Ba2SrIn3Sn3H3 (R3); PBE0+SOC; volume: 26.0 Å³/atom
BaCaS4 (#13); r2SCAN+rVV10; hole mass (harmonic mean over directions): 0.697 m_e
HgInBr (#216), in the HgInI lattice; B1WC; theoretical smallest direct gap: 3.097 eV
PNO (#9), -1.5% equibiaxial strain in (001); DFT-r2SCAN; lowest optical phonon at the zone centre (negative if imaginary): 232.1 cm⁻¹; mean lattice thermal conductivity at 300 K: 58.16 W/(m K); mean lattice thermal conductivity at 300 K with a single isotope of each element: 58.23 W/(m K)
CaVNiAs2 (I-4m2); N12; magnetic moment: 0.15 μB/atom
ScIn2AlN4 (#25); DFT-r2SCAN; hole mass (harmonic mean over directions): 0.535 m_e
SrPd7 (Fm-3m), on the lattice of CaPd7; DFT-PBEsol; resistivity at 300 K: 17.2 μΩ cm
B11 TiAu, uniaxially strained by +1.6% along [001]; PET-OMat-S (machine-learned potential); volume: 17.2 Å³/atom [measured: unstrained TiAu (Pm-3m): volume = 17.23 Å³/atom (diffraction)]